ordered Ga0.125Al0.875 (Cmmm, orthorhombic), -1% strain applied along the [010] axis / PBEsol / volume: 16 Å³/atom
KBiTi2O6 (P4/mmm, tetragonal) / PBEsol (remark: doubtful) / mean electron mass: 0.69 m_e
K2NiO2 (I4/mmm, tetragonal), ε_biax = -3% in the (001) plane / HSE06 / calculated band gap: 3.5 eV
LuGdO3 (P3m1), on the lattice of LaGdO3 / LDA (VWN) / net moment: 1.4 μB/atom
Al2SeS, sheet, -1.5% biaxial strain in its plane / PBE+D3 / calculated smallest direct gap: 2.727 eV
B2 MgSc, starting prototype: CsCl / WC / density of states within about 0.4 eV of the Fermi level: 1.108 states/eV per atom
Ga6P5As (P3m1, trigonal), ε_biax = +1% in the (0001) plane / PBE / calculated smallest direct gap: 0.800 eV
Ta3Mg (Pm-3n, cubic) / PET-OMAD-S (machine-learned potential) / lowest optical phonon at the zone centre (negative if imaginary): 78.05 cm⁻¹
Al2O3 (R-3, rhombohedral) / PBEsol / bulk modulus: 198 GPa; vs observed: Al2O3 (corundum, R-3c): bulk modulus 253 GPa (isothermal, ruby, powder XRD)
Ga4Al4N7As (Pm, monoclinic), -0.8% strain applied along the [100] axis / PBE / volume: 12 Å³/atom
Li8TiO6 (P63cm, hexagonal) / PBEsol / energy of formation: -2.2 eV/atom
YAlBN3 (P3m1, trigonal) / r2SCAN+rVV10 / volume: 11 Å³/atom
Ge2Sb2Te5 (Cm, monoclinic), -1.5% strain applied along the [001] axis / r²SCAN / energy relative to the unstrained cell: 1.451 meV/atom / uniaxial stress, positive in tension: -0.958 GPa
NbAs (I41md), on the lattice of NbP / SevenNet-0 (machine-learned potential) (remark: without LO-TO splitting) / top optical phonon: 282 cm-1; vs observed: unstrained NbAs (non-centrosymmetric body-centred tetragonal (NbAs type), I41md): highest zone-centre phonon 268.2 cm⁻¹ (single crystal, 300 K, polarized micro-Raman)
PtSeTe (P3m1, trigonal), at a pressure of 0.5 GPa / PBE+D3(BJ) (remark: without LO-TO splitting) / top optical phonon: 190 cm-1
ordered Hf0.5Ti0.5SeTe (P3m1, trigonal), ε_biax = -1% in the (0001) plane / rev-vdW-DF2 / volume: 26 Å³/atom